[DFT (PBEsol)] A15 Mo₃Al in Pm-3n: electron-phonon coupling parameter = 0.295, electron mean free path at room temperature = 7.962 nm
[DFT (PBEsol)] Pt₃Cu in Pm-3m, at the lattice parameters of Au₃Cu: electron-phonon coupling parameter = 0.459, electron mean free path at room temperature = 7.015 nm
[DFT (PBEsol)] β-brass (CuZn) in Pm-3m: electron-phonon coupling parameter = 0.317, electron mean free path at room temperature = 16.60 nm
[DFT (PBEsol)] rock-salt LaSe in Fm-3m: electron-phonon coupling parameter = 0.372, electron mean free path at room temperature = 6.806 nm [lab value: electron–phonon coupling constant 0.42 (by McMillan's formula, quoted in Table S2 with specific-heat data)]